## ceria (CeO₂)
r²SCAN results
Hill-averaged Poisson ratio: 0.320
longitudinal sound velocity v_l (polycrystalline): 6.451 km/s
polycrystalline shear wave velocity: 3.316 km/s
Debye characteristic temperature from elastic data: 465.5 K
expt.: Poisson's ratio = 0.311 (cubic), longitudinal speed of sound = 6.357 km/s (cubic fluorite, ceramic, ultrasonic time of flight in Paris-Edinburgh press), transverse speed of sound = 3.39 km/s (cubic fluorite, ceramic, ultrasonic time of flight in Paris-Edinburgh press), Debye temperature = 455 K (polycrystal, calorimetric, T^3 term of the heat capacity below 10 K)